Computed values

HfPtS4 (space group P2/m) was studied in LDA (VWN), where its theoretical direct band gap equals 0.790 eV.

tetragonal Pb3Zr2Se7 (space group I4/mmm) (constrained to the Pb3Zr2Te7 lattice) was studied in DFT-PBEsol, where its theoretical direct band gap equals 0.508 eV.

rhombohedral InAlO3 (space group R3c) was studied in HSE06@PBE, where its theoretical direct band gap equals 3.806 eV.

A two-dimensional (2D) nanosheet of SnSSe was studied in r²SCAN+rVV10, where its theoretical direct band gap equals 1.327 eV.

monoclinic SnGe3Se2S2 (space group Pm) (ε_biax = +3% in the (001) plane) was studied in HSE06@PBE, where its theoretical direct band gap equals 1.630 eV.

Within HSE06@PBE, β-silicon nitride (ε_biax = +0.5% in the (0001) plane) is found to have a theoretical direct band gap of 5.994 eV. When unstrained Si3N4 (Fd-3m) is measured, the band gap is 5.05 eV.

Within PBE0, hexagonal diamond Si (space group P63/mmc) (+0.5% uniaxial strain along [1-100]) is found to have a theoretical direct band gap of 2.425 eV. Measurements on unstrained Si (phase not stated) find a smallest direct gap of 3.4 eV (4 K).

Within PBE0@PBE, wurtzite zinc(II) oxide is found to have a theoretical direct band gap of 3.261 eV. As measured, ZnO (P63mc) has a band gap of 3.4 eV.

Within DFT (LDA), orthorhombic ordered Ge0.75Si0.25O2 (space group Cmmm) is found to have a theoretical direct band gap of 1.763 eV.

rhombohedral ScIn2GaO6 (space group R3) was studied in PBE0, where its theoretical direct band gap equals 4.652 eV.

Sn3GeSi2N8 (space group Pm) (at 4 GPa) was studied in HSE06@PBE, where its theoretical direct band gap equals 2.666 eV.

Within DFT (LDA), NaCl-type silver(I) chloride is found to have a theoretical direct band gap of 3.145 eV. Measurements on it find a smallest direct gap of 5.15 eV.

trigonal Y3Sc2GaN6 (space group P3m1) (ε_biax = +1.6% in the (11-20) plane) was studied in DFT-PBEsol, where its theoretical direct band gap equals 0.727 eV.

monoclinic ordered PbSe0.5Te0.5 (space group Pm) was studied in DFT-PBE, where its theoretical direct band gap equals 0.592 eV. Experimentally, PbSe0.5Te0.5 (alloy, Fm-3m) has a band gap of 0.3 eV (300 K, optical gap).

Within DFT-PBEsol, Mg3Zn2CdO6 (space group Pm) (-2.4% uniaxial strain along [010]) is found to have a theoretical direct band gap of 1.070 eV.

Within HSE06@PBE, HfZrO4 (space group I41/a) (+2.4% uniaxial strain along [001]) is found to have a theoretical direct band gap of 6.405 eV.

Within HSE06@PBE, orthorhombic CdInGaO4 (space group Imma) (ε_biax = -0.75% in the (100) plane) is found to have a theoretical direct band gap of 2.452 eV.

Within PBE0@PBE, trigonal ordered Ge1.5Si1.5N4 (space group P31c) (ε_biax = +3% in the (0001) plane) is found to have a theoretical direct band gap of 5.135 eV.

tetragonal cesium lead trifluoride (space group I4/mcm) was studied in r²SCAN+D3(BJ), where its theoretical direct band gap equals 3.487 eV.

Within DFT-PBEsol, zinc-blende Si0.5Ge0.5 (space group F-43m) is found to have a theoretical direct band gap of 1.577 eV.

Within PBE+D3(BJ), 2H-tungsten diselenide (ε_biax = +1.6% in the (0001) plane) is found to have a theoretical direct band gap of 1.370 eV. When WSe2 (P63/mmc) is measured, the smallest direct gap is 1.69 eV (as the energy of the A exciton, extrapolated to 0 K, by reflectance contrast spectroscopy, on a flake 20 nm thick).

Within HSE06@PBE, In2GaAlS6 (space group P-6m2) is found to have a theoretical direct band gap of 1.318 eV.

Within DFT-PBEsol, Mg3Al2O6 (space group R3m) (at 4 GPa) is found to have a theoretical direct band gap of 3.793 eV.

Within HSE06@PBE, orthorhombic Tl6SiGeF14 (space group Cmmm) (ε_biax = +2.4% in the (100) plane) is found to have a theoretical direct band gap of 4.660 eV.